Task: estimate the PBE+D3 result for zincblende MgSe (#216).
Answer: volume 26.5 Å3/atom

Task: estimate the DFT-PBE result for NbTa2Ge6 (#21).
Answer: volume 16.4 Å3/atom

Q: What does PET-MAD-S 1.6+D3(BJ) (machine-learned potential) give for Ag3CuBr4 (#215)?
A: The volume is 27.6 Å3/atom.

Task: estimate the DFT (r2SCAN) result for rocksalt InN.
Answer: volume 12.6 Å3/atom
Measurements on InN (P63mc) find a volume of 15.39 Å³/atom (diffraction).

Task: estimate the PET-OMat-S (machine-learned potential) result for IrAgCo (#44).
Answer: volume 14.8 Å3/atom

Task: estimate the DFT-PBE result for Ta2N (#164).
Answer: volume 13.6 Å3/atom

Q: What does PET-OMat-S (machine-learned potential) give for Al2InPAs2 (#44)?
A: The volume is 24.4 Å3/atom.

Task: estimate the DFT (r2SCAN) result for hexagonal Ag2O (P-3m1).
Answer: volume 14.2 Å3/atom
When Ag2O (Pn-3m) is measured, the volume is 17.50 Å³/atom (diffraction).